At the r2SCAN+rVV10 level, TlI2 (P-1, no. 2) shows a formation energy of -0.45 eV/atom. At the optB86b-vdW level, molybdenum oxydibromide (C2/m, no. 12) shows an atomic volume of 21.5 Å³/atom. According to DFT-r2SCAN, Ru3Rh3Ge8 (I-4) has a formation energy of -0.38 eV/atom. According to r2SCAN+rVV10, La2In2Br (P63/mmc, no. 194) has a mass per unit volume of 6.40 g/cm3, a formation energy ΔEcp relative to the most competing phases of 126 meV per atom, a cohesive energy Ec of 4.06 eV/atom and a D(EF) of 0.55 per eV per atom. According to r2SCAN+rVV10, rubidium hexaiodopalladate (I4/mmm, no. 139) has an atomic volume of 38.7 Å³/atom. As measured, Rb2PdI6 (Fm-3m) has a volume of 38.87 Å³/atom (diffraction). According to r2SCAN+rVV10, Pd3H4 (R-3m, no. 166) has a magnetic moment per atom of 0.00 μ_B/atom. According to DFT-r2SCAN, Cu2P2SeS (P21, no. 4) has a magnetic moment per atom of 0.00 μ_B/atom. According to DFT-r2SCAN, BaAlSi3 (I4mm) has a bandwidth of hyperbolic dispersion of 1.00 eV, a CIELAB chroma of 6, a color coordinate L* of 77, a CIELAB a* of 1, a CIE b* of -6 and a minimum principal-axis plasma energy ħω_p,min of 1.48 eV. At the DFT-r2SCAN level, FeTiTe (F-43m) shows a high-frequency relative permittivity of 19.22, a minimum optical vibrational frequency of 235 cm⁻¹, a highest zone-centre vibrational frequency including the LO shift of 363 cm⁻¹, a mean Born effective charge Z* of iron of -6.78 e and a highest principal index of refraction of 4.38. According to DFT-PBEsol, ZnGa2ZrN4 (R3m, no. 160) has a formation energy of -0.79 eV/atom. At the DFT-r2SCAN level, Rb3AgO (Pm-3m, no. 221) shows a magnetic moment per atom of 0.00 μ_B/atom. At the derived from harmonic phonons (r2SCAN+U, with PBEsol+U's Born charges) level, Na5Cr(PO4)2F2 (P-3, no. 147) shows a harmonic volumetric heat capacity at 298 K (r2SCAN+U) of 2.58 MJ/(m³·K). According to r2SCAN+rVV10, RbKPt (P4/nmm, no. 129) has a modulus of rigidity (G) of 7.6 GPa and a Young's modulus E of 20 GPa. According to DFT-PBEsol, CaPtGe (P63/mmc, no. 194) has a mass per unit volume of 8.55 g/cm3 and a D(EF) of 0.42 per eV per atom. At the DFT-r2SCAN level, AgSnF7 (Cm) shows a mass per unit volume of 4.25 g/cm3, a formation energy ΔEcp relative to the most competing phases of 99 meV per atom and a cohesive energy Ec of 3.24 eV/atom. At the DFT-r2SCAN level, K2TlInS4 (I-42m, no. 121) shows a formation energy of -0.96 eV/atom. According to DFT-r2SCAN, scandium borate (C2/c, no. 15) has a mass per unit volume of 3.64 g/cm3, a formation energy ΔEcp relative to the most competing phases of 24 meV per atom and a cohesive energy Ec of 7.00 eV/atom. Experimentally, ScBO3 (calcite type, R-3c) has a density of 3.45 g/cm³. At the DFT-r2SCAN level, CoAlV2O8 (P2, no. 3) (remark: without LO-TO splitting) shows a highest phonon wavenumber at q = 0 (without LO–TO splitting) of 809 cm⁻¹. At the DFT-r2SCAN level, lithium metagermanate (Cc, no. 9) shows a formation energy of -2.12 eV/atom. At the DFT-r2SCAN level, Li2MgPb3 (P-3m1, no. 164) shows a logarithmic average phonon frequency ω_log in r2SCAN of 5.8 meV, a defect-free London length λL with the r2SCAN functional of 31 nm, a ξ0 (clean limit, r2SCAN) of 320 nm, a r2SCAN superconducting gap anisotropy on the Fermi surface of 34 % and a λep⟨(ħω)²⟩ with the r²SCAN functional of 92 meV². At the PBEsol, quasi-harmonic to first order level, Ac3Po4 (I-43d, no. 220) shows a mean linear thermal expansivity at 300 K calculated with the PBEsol functional of 16.0 10⁻⁶/K, a mean linear CTE (300–1000 K, PBEsol) of 16.3 10⁻⁶/K, a mode-averaged Grüneisen parameter at 300 K calculated with the PBEsol functional of 2.04 and a (∂P/∂T)_V at 300 K from PBEsol of 2.34 MPa/K. According to DFT-r2SCAN, TiCuH (P4/mmm, no. 123) has an atomic volume of 9.9 Å³/atom. At the DFT-r2SCAN level, CaIrB (P-6m2, no. 187) shows a mass per unit volume of 8.03 g/cm3, a formation energy ΔEcp relative to the most competing phases of 40 meV per atom, a cohesive energy Ec of 5.75 eV/atom and a D(EF) of 0.36 per eV per atom. At the r2SCAN+rVV10 level, BaSrNH (R3m, no. 160) shows a magnetic moment per atom of 0.00 μ_B/atom.